DFT results

| Crystal | Space group | Case | observed | Functional | Remark | Formation energy per atom [eV per atom] |
|---|---|---|---|---|---|---|
| Hf₂ZrGeO₈ | Pmm2, #25 | - | - | SevenNet-l3i5 (machine-learned potential) | - | -2.85 |
| AlWMo | I4mm, #107 | - | - | PET-OMat-S (machine-learned potential) | - | -0.08 |
| Ge8S3Se2Te3 | C2/m | - | - | DFT-PBE | - | -0.14 |
| Pt2PdTiSi4 | Pm | - | - | DFT-PBE | - | -0.57 |
| Hf₂CoNi₃Si₄ | C222, #21 | - | - | LAK | doubtful: it includes the strain energy of another functional's geometry | -0.64 |
| YAgSb₂ | P4/nmm, #129 | - | - | SevenNet-l3i5 (machine-learned potential) | - | -0.63 |
| ErMn6Sn6 | P6/mmm | - | - | DFT-PBE | - | -0.12 |
| Ni4GeAs8 | I41/a | - | - | DFT-PBE | - | -0.05 |
| monoclinic CoGe | C2/m, #12 | - | - | DFT (LDA) | - | -0.24 |
| TaWMo | I4mm, #107 | - | - | DFT-PBE | doubtful: it includes the strain energy of another functional's geometry | -0.13 |
| Ni₆SbSe₂ | I4mm, #107 | - | - | DFT (LDA) | - | -0.22 |
| SiO₂ | Fd-3m, #227 | - | formation enthalpy -905.5 kJ/mol (high cristobalite, 298 K) | DFT-PBE | - | -2.80 |
| 4H-ZnS | - | relaxed from P63mc polymorph 2 | ZnS (F-43m): formation enthalpy -206.1 kJ/mol | PBE+D3(BJ) | doubtful: it includes the strain energy of another functional's geometry | -0.88 |
| WCoCuAl | Pmm2, #25 | - | - | DFT (LDA) | - | 0.01 |
| MnFePd3Ni3 | Amm2 | - | - | DFT-PBEsol | - | -0.09 |
| SnSSe | P3m1, #156 | - | - | DFT (LDA) | doubtful: it includes the strain energy of another functional's geometry | -0.39 |
| CuNiSe₂ | P3m1, #156 | - | - | DFT-r2SCAN | - | -0.20 |
| luzonite-type In₀.₂₅Ga₀.₇₅N | - | - | - | DFT-PBE | - | -0.28 |
| Cd₂AsCl | R3m, #160 | - | - | PBE+D3 | doubtful: it includes the strain energy of another functional's geometry | -0.39 |
| Ge₃C | R3m, #160 | - | - | rev-vdW-DF2 | - | 0.57 |
| Bi2SbTe3 | P-3m1 | - | - | DFT-r2SCAN | - | -0.02 |
| PbVN₂F₂ | Pm, #6 | - | - | PW91 | doubtful: it includes the strain energy of another functional's geometry | -1.02 |
| ordered In₀.₂Ga₀.₄Al₀.₄Sb | Cm, #8 | - | - | DFT-PBE | - | -0.15 |
| Nb₃TiO₈ | Cmmm, #65 | - | - | DFT-r2SCAN | - | -2.90 |
| ordered Sn₀.₃₇₅Si₀.₆₂₅ | C2/c, #15 | - | - | PET-OMAD-S (machine-learned potential) | - | 0.10 |
| ordered HgS₀.₄Se₀.₆ | I-4m2, #119 | - | - | DFT-r2SCAN | doubtful: it includes the strain energy of another functional's geometry | -0.21 |
| SnGeSiO₆ | P2, #3 | - | - | DFT-r2SCAN | doubtful: it includes the strain energy of another functional's geometry | -2.03 |
| Ta₂MoC₃ | C2/m, #12 | - | - | DFT-PBEsol | - | -0.42 |
| Ca₄Co₆O₁₃ | Fmm2, #42 | - | - | PBE+U | - | -1.94 |
| Ti3MoSi3Ge | Pm | - | - | DFT-PBE | - | -0.57 |
| TiSiO4 | C2 | - | - | SevenNet-0 (machine-learned potential) | - | -2.96 |
| CuCo | P-6m2, #187 | - | - | WC | doubtful: it includes the strain energy of another functional's geometry | 0.18 |